Calculated properties

At the DFT (PBEsol) level, GaAlAs2 (space group Pmm2, orthorhombic) shows an atomic volume of 22.8 Å³ per atom.
According to TM, Sc3HfAg4 (space group I4/mmm, tetragonal) (I4/mmm atomic arrangement with 42% mixed pairs) (remark: doubtful: it includes the strain energy of another functional's geometry) has a relative energy E_rel (reference: P4/mmm ordering) of 2.898 meV/atom.
At the HISS level, Co2Fe2Ni3 (space group Cm, monoclinic) (at the lattice parameters of Co2Pd2Ni3) shows a calculated band-gap energy of 0.00 eV.
According to DFT (PBEsol), LaVS4 (space group I41/a, tetragonal) has a G_VRH of 14.00 GPa, a VRH Young's modulus of 39.25 GPa, a C11 of 89.31 GPa, a C12 of 55.15 GPa and a C13 of 55.51 GPa.
According to r2SCAN meta-GGA, CePdAs2 (space group P4/nmm, tetragonal) has an atomic volume of 20.0 Å³ per atom.
According to r2SCAN+rVV10, Ti2SnS3Se3 (space group P3m1, trigonal) has a unit cell dimension a of 3.570 Å, a cell parameter along the c axis of 17.96 Å, a mass per unit volume of 4.586 g/cm3, a ⟨dNN⟩ of 2.529 Å, a minimum first-shell distance around Se of 2.557 Å and a longest Se bond length in the first coordination shell of 2.582 Å.
At the r2SCAN+D3(BJ) level, Ge3TeSSe4 (space group P3m1, trigonal) (at the lattice parameters of Pt3TeSSe4) shows a mean density of states in a window of roughly ±0.2 eV centred on EF of 0.335 states/eV per atom.
At the r2SCAN meta-GGA level, NiTeMoO6 (space group P21212, orthorhombic) (remark: not the ground state; doubtful: it includes the strain energy of another functional's geometry) shows a formation enthalpy of -1.55 eV per atom.
At the r2SCAN meta-GGA level, Ir3Co (space group I4/mmm, tetragonal) (-2% uniaxial strain parallel to [001]) (remark: doubtful) shows an atomic volume of 13.5 Å³ per atom.
At the DFT (PBEsol) level, MgZrCoIn (space group F-43m, cubic) shows a formation enthalpy of -0.16 eV per atom.
According to SevenNet-l3i5 (machine-learned potential), IrCo5Al6 (space group Cmmm, orthorhombic) (remark: without LO-TO splitting) has an ω_max(Γ) of 390 cm-1.
At the rVV10 level, CO2 (space group Cmce) shows a G_VRH of 4.77 GPa, a VRH Young's modulus of 12.39 GPa and a Poisson's ratio (Voigt–Reuss–Hill average) of 0.298. In the lab, CO2 (Pa-3) shows a Poisson's ratio of 0.26 (80 K). In the lab, CO2 (solid, Pa-3) shows a Young's modulus of 13.12 GPa (80 K).